Simulation summary

PBEsol gives H4MnO2Br2 (No. 12) (+1% [010] uniaxial strain) (remark: not the ground state; doubtful) a me* of 1.94 mₑ.

PBEsol gives a sheet of Mo2SSe3 (-0.8% biaxial strain in its plane) (remark: doubtful) a me* of 0.65 mₑ.

PBEsol gives Ba3Al2ZrO8 (No. 8) (fixed Ba3Al2TiO8 cell) a me* of 0.79 mₑ.

rev-vdW-DF2 gives HfPtS2Se2 (No. 10) a me* of 0.42 mₑ.

TPSS predicts that HfSnSSe3 (No. 156) (+2% (0001) biaxial strain) has a me* of 0.42 mₑ.

PBE predicts that CdZrO3 (No. 161) (+3% [1-100] uniaxial strain) has a me* of 0.42 mₑ.

PBEsol predicts that ZnGeN2 (No. 166) ((10-10) plane strained biaxially by +1.5%, remaining dimensions unchanged) has a me* of 0.40 mₑ.

PBE+D3(BJ) gives ordered WS0.25Se1.75 (No. 156) a me* of 0.50 mₑ.

PBEsol predicts that ordered AlAs0.75Sb0.25 (No. 156) has a me* of 0.15 mₑ.

LDA gives ordered Sn0.25Ge0.25Si0.5O2 (No. 5) ((100) plane strained biaxially by +2.4%, remaining dimensions unchanged) (remark: doubtful: it relaxed to a cell whose proportions differ from the given one's by over 8%) a me* of 0.55 mₑ.

Experimentally, SiO2 (amorphous) has an electron mass of 0.5 m_e (film, tunnelling effective mass, thermally grown thin oxide, Fowler-Nordheim tunnelling). GLLB-SC predicts that SiO2 (No. 227) (+2.4% [001] uniaxial strain) has a me* of 0.62 mₑ.

PBEsol predicts that Sc3InGaN5 (R3m) has a me* of 0.52 mₑ.

PBE gives Ca2TiSiO6 (No. 225) (+1.5% (001) biaxial strain) a me* of 1.02 mₑ.

In the lab, CdGa2Se4 (I-4) shows an electron mass of 0.14 m_e (single crystal, 13 K, analysis of measured exciton spectra). LDA gives defect chalcopyrite CdGa2Se4 a me* of 0.13 mₑ.

rev-vdW-DF2 gives ordered W0.75Mo0.25Te2 (No. 25) ((010) plane strained biaxially by +3%, remaining dimensions unchanged) a me* of 0.58 mₑ.

PBEsol predicts that GaPO4 (I-4) has a me* of 0.57 mₑ.

revTPSS gives Ca2Br3Cl (Pm) (+1.2% uniaxial strain along [001]) a me* of 0.76 mₑ.

rSCAN gives a sheet of CuCl a me* of 0.50 mₑ.

LDA predicts that Pb3ZrTi2O9 (No. 99) has a me* of 0.95 mₑ.

PBE+D3 gives ordered AlP0.5As0.25Sb0.25 (No. 8) (+1.5% [010] uniaxial strain) a me* of 0.35 mₑ.

LDA predicts that PbMgSe2 (No. 160) has a me* of 0.29 mₑ.

PW91 predicts that ordered KTa0.5Nb0.5O3 (No. 163) (remark: doubtful) has a me* of 2.32 mₑ.

PW91 gives matlockite (PbFCl) (No. 129) a me* of 0.44 mₑ.

LDA predicts that GaAlAsSb (P3m1) has a me* of 0.13 mₑ.